Measurements on Se2W (phase not stated) find an optical gap of 1.65 eV (monolayer, A-exciton energy). We ran PBE+D3(BJ) on a 2D form of Td-Se₂W (Pmn2₁) (layer count 1) and found that its calculated band gap Eg is 0.0 eV.
We ran SevenNet-l3i5 (machine-learned potential) on a neutral Se-on-S antisite in Al2SeS (P-6m2) (32-atom cell, from the pure elements) (remark: doubtful: it includes the strain energy of another functional's geometry) and found that its formation enthalpy is 0.4 eV.
We ran DFT-PBE on Hf₂MoN₆Ti₃ (Cm) and found that its calculated band gap Eg is 0.0 eV.
In experiments on CuSn (P63/mmc), the volume is 19.33 Å³/atom (diffraction). When NiAs-type CuSn is calculated with DFT-PBEsol, the V/N is 18 Å3/atom.
When MoN₂Ti (P3̄m1) is calculated with DFT-PBEsol, the mean magnitude of the group velocity on the Fermi surface is 3.598 10⁵ m/s.
When N substituting for O in MgO (Fm-3m) (1 in 16) is calculated with DFT-PBEsol, the unit-cell parameter a is 4.223 Å, the average bond length at the dopant site (6 nearest neighbors) is 2.127 Å and the ΔV_atom/V_atom is 0.967 %.
When In substituting for Ge (site 2 of 3) in Ge3Si3N8 (Pm) (1 in 6) is calculated with DFT (r2SCAN) (remark: doubtful: the moment doesn't fit the electron count, so bands are partly filled on this k-mesh), the total magnetization of the cell is 0.800 μ_B and the maximum site-projected spin moment is 0.300 μ_B.
When FRb (Fm-3m) is measured, the band gap is 10.0 eV (cubic NaCl). When rock-salt FRb (Fm3̄m) is calculated with GLLB-SC, the calculated smallest direct gap is 11.37 eV.